* C2 O6 Sn1 (C222, #21), at 2.5 GPa: r2SCAN ρ 4.364 g/cm³, nearest-neighbor distance averaged over all atoms 1.444 Å, average distance from the C site to its 4 nearest neighbors 1.385 Å
* fcc Ir (Fm-3m, #225): r2SCAN ρ 22.33 g/cm³, nearest-neighbor distance averaged over all atoms 2.724 Å, unit cell dimension a 3.852 Å, average distance from the Ir site to its 12 nearest neighbors 2.724 Å [experiment: density = 22420 kg/m³ (fcc, 290 K), a = 3.839 Å (293 K)]
* B1 In1 N2 (P-4m2, #115): PBE ρ 6.260 g/cm³, nearest-neighbor distance averaged over all atoms 1.792 Å, unit cell dimension a 2.946 Å, lattice parameter c 4.697 Å, average distance from the B site to its 4 nearest neighbors 1.679 Å
* ordered Hf₀.₇₅Zr₀.₂₅Se₂ (P-4m2, #115): PBE ρ 7.261 g/cm³, nearest-neighbor distance averaged over all atoms 2.678 Å, unit cell dimension a 4.618 Å, lattice parameter c 13.49 Å, average distance from the Se site to its 2 nearest neighbors 2.678 Å
* L12 MnPt3 (Pm-3m): PBEsol ρ 18.31 g/cm³, nearest-neighbor distance averaged over all atoms 2.738 Å, unit cell dimension a 3.872 Å, average distance from the Pt site to its 12 nearest neighbors 2.738 Å [experiment: a = 3.897 Å (diffraction)]
* C5 Hf6 (C2/m, #12): LDA ρ 13.03 g/cm³, nearest-neighbor distance averaged over all atoms 2.217 Å, unit cell dimension a 5.611 Å, b-axis lattice constant 9.704 Å, lattice parameter c 5.616 Å, conventional unit cell angle β 109.5 °
* 1T-SnSe2 (P-3m1): PBE+D3(BJ) ρ 6.000 g/cm³, nearest-neighbor distance averaged over all atoms 2.727 Å, unit cell dimension a 3.835 Å, lattice parameter c 6.011 Å, average distance from the Se site to its 3 nearest neighbors 2.727 Å [experiment: density = 6.01 g/cm³ (trigonal), a = 3.811, c = 6.137 Å (powder X-ray diffraction)]
* Ga1 P1 (R-3m, #166): PBE ρ 3.982 g/cm³, nearest-neighbor distance averaged over all atoms 2.309 Å, unit cell dimension a 3.883 Å, lattice parameter c 19.30 Å, shortest Ga–X distance (X any atom) 2.403 Å [experiment: Ga1 P1 (zincblende, F-43m): density = 4.14 g/cm³ (300 K)]
* K2LiBiI6 (Fm-3m): PBEsol ρ 4.252 g/cm³, nearest-neighbor distance averaged over all atoms 3.155 Å, unit cell dimension a 11.81 Å, average distance from the Li site to its 6 nearest neighbors 2.881 Å
* Na1 Nb1 O6 Pb1 Zr1 (F-43m, #216): LDA ρ 6.516 g/cm³, nearest-neighbor distance averaged over all atoms 2.149 Å, unit cell dimension a 8.042 Å, average distance from the Pb site to its 12 nearest neighbors 2.844 Å
* Ge2 Nb1 Sn1 (P3m1, #156): PBE ρ 5.310 g/cm³, nearest-neighbor distance averaged over all atoms 2.579 Å, unit cell dimension a 4.218 Å, lattice parameter c 7.244 Å, average distance from the Nb site to its 4 nearest neighbors 2.565 Å
* Fe1 Ni1 (Pm-3m, #221): PBEsol ρ 8.599 g/cm³, nearest-neighbor distance averaged over all atoms 2.431 Å, unit cell dimension a 2.807 Å, average distance from the Ni site to its 8 nearest neighbors 2.431 Å [experiment: Fe1 Ni1 (tetrataenite, P4/mmm): density = 8.275 g/cm³ (calculated from cell)]
* ordered Ba₀.₅Sr₀.₅NbO₃ (P4/mmm, #123): PBE ρ 6.145 g/cm³, nearest-neighbor distance averaged over all atoms 2.212 Å, unit cell dimension a 5.791 Å, lattice parameter c 4.083 Å, average distance from the Nb site to its 6 nearest neighbors 2.046 Å
* Al2 Bi2 Ga3 P3 (R3m, #160): PBEsol ρ 5.254 g/cm³, nearest-neighbor distance averaged over all atoms 2.435 Å, unit cell dimension a 4.080 Å, lattice parameter c 50.90 Å, average distance from the P site to its 4 nearest neighbors 2.430 Å
* Bi1 Li2 O6 V1 (R3, #146): PBEsol ρ 5.576 g/cm³, nearest-neighbor distance averaged over all atoms 1.923 Å, unit cell dimension a 5.210 Å, lattice parameter c 14.06 Å, average distance from the V site to its 6 nearest neighbors 1.908 Å
* Cd1 Pt2 (Fd-3m, #227): PBE ρ 15.37 g/cm³, nearest-neighbor distance averaged over all atoms 2.832 Å, unit cell dimension a 7.574 Å, average distance from the Cd site to its 16 nearest neighbors 3.175 Å
* Co1 Li2 Ni1 O4 (C2/m, #12): PBEsol ρ 5.016 g/cm³, nearest-neighbor distance averaged over all atoms 1.936 Å, unit cell dimension a 9.384 Å, b-axis lattice constant 2.812 Å, lattice parameter c 4.972 Å, conventional unit cell angle β 99.40 °
* Ga1 I1 P1 (P-3m1, #164): PBE+D3(BJ) ρ 5.220 g/cm³, nearest-neighbor distance averaged over all atoms 2.641 Å, unit cell dimension a 3.957 Å, lattice parameter c 10.68 Å, average distance from the P site to its 9 nearest neighbors 3.002 Å
* ordered SnHf₀.₅Zr₀.₅O₃ (P4/mmm, #123): PBEsol ρ 7.200 g/cm³, nearest-neighbor distance averaged over all atoms 2.220 Å, unit cell dimension a 4.112 Å, lattice parameter c 8.227 Å, average distance from the Sn site to its 12 nearest neighbors 2.908 Å
* zinc-blende InAs (F-43m), -2.4% biaxial strain in the (001) plane: PBE ρ 5.443 g/cm³, nearest-neighbor distance averaged over all atoms 2.660 Å, shortest As nearest-neighbour distance 2.660 Å, maximum first-shell bond length around arsenic 2.660 Å, strain perpendicular to the (001) plane 2.498 % [experiment: unstrained InAs (F-43m): density = 5.66 g/cm³ (given as specific gravity)]
* Al1 C1 (P6₃/mmc, #194): PBE ρ 2.798 g/cm³, nearest-neighbor distance averaged over all atoms 2.013 Å, unit cell dimension a 3.487 Å, lattice parameter c 4.395 Å, average distance from the Al site to its 5 nearest neighbors 2.087 Å
* rock-salt NaI: PBE ρ 3.575 g/cm³, nearest-neighbor distance averaged over all atoms 3.265 Å, unit cell dimension a 6.531 Å, average distance from the I site to its 6 nearest neighbors 3.265 Å [experiment: density = 3.67 g/cm³ (nominal density), a = 6.475 Å (rock salt)]
* CoSnSb2 (R3m): PBEsol ρ 6.422 g/cm³, nearest-neighbor distance averaged over all atoms 2.523 Å, unit cell dimension a 4.226 Å, lattice parameter c 21.12 Å, average distance from the Co site to its 4 nearest neighbors 2.442 Å
* ordered Si₀.₅Ge₀.₅ (P3m1, #156): PBEsol ρ 3.902 g/cm³, nearest-neighbor distance averaged over all atoms 2.404 Å, unit cell dimension a 3.923 Å, lattice parameter c 16.08 Å, average distance from the Ge site to its 4 nearest neighbors 2.405 Å
* N3 Sc2 Y1 (C2/m, #12): PBEsol ρ 4.988 g/cm³, nearest-neighbor distance averaged over all atoms 2.250 Å, unit cell dimension a 14.23 Å, b-axis lattice constant 3.254 Å, lattice parameter c 6.523 Å, conventional unit cell angle β 103.3 °
* γ-Ni: PBEsol (remark: doubtful) ρ 9.393 g/cm³, nearest-neighbor distance averaged over all atoms 2.448 Å [experiment: density = 8.9 g/cm³ (fcc, 298 K)]
* Ag1 Li1 Se1 (P4/nmm, #129): PBEsol ρ 6.213 g/cm³, nearest-neighbor distance averaged over all atoms 2.595 Å, unit cell dimension a 3.983 Å, lattice parameter c 6.531 Å, average distance from the Se site to its 9 nearest neighbors 2.717 Å
* ordered HfSSe₀.₅Te₀.₅ (P3m1, #156): PBE+D3(BJ) ρ 7.271 g/cm³, nearest-neighbor distance averaged over all atoms 2.631 Å, unit cell dimension a 3.604 Å, lattice parameter c 12.74 Å, average distance from the Hf site to its 6 nearest neighbors 2.676 Å
* Pd1 Ru1 Si1 (P-62m, #189): PBEsol ρ 9.508 g/cm³, nearest-neighbor distance averaged over all atoms 2.403 Å, unit cell dimension a 6.235 Å, lattice parameter c 3.666 Å, average distance from the Ru site to its 4 nearest neighbors 2.394 Å
* LaFe4P12 (Im-3): LDA ρ 5.314 g/cm³, nearest-neighbor distance averaged over all atoms 2.256 Å, unit cell dimension a 7.712 Å, average distance from the La site to its 12 nearest neighbors 2.966 Å [experiment: density = 5.08 g/cm³ (X-ray density, X-ray diffraction), a = 7.832 Å (filled skutterudite)]
* O1 Pb1 (Pmn2₁, #31): PBE+D3(BJ) ρ 9.815 g/cm³, nearest-neighbor distance averaged over all atoms 2.253 Å, unit cell dimension a 3.533 Å [experiment: O1 Pb1 (phase not stated): density = 9.5 g/cm³ (given as specific gravity)]
* Ti (Im-3m, #229): PBEsol ρ 4.817 g/cm³, nearest-neighbor distance averaged over all atoms 2.778 Å, unit cell dimension a 3.208 Å, average distance from the Ti site to its 8 nearest neighbors 2.778 Å [experiment: density = 4.32 g/cm³ (β, bcc, high-temperature phase, actual measurement temperature unclear), a = 3.33 Å (β, bcc, phase stable above 900 C)]